Fe2P2O7 (P21/c): calculated and measured properties

Volume: expt.: 11.11 Å³/atom (298 K, diffraction) | calculated: DFT-PBEsol 11.12 Å³/atom; r2SCAN+U 11.31 Å³/atom; MACE-MPA-0 (machine-learned potential) 11.76 Å³/atom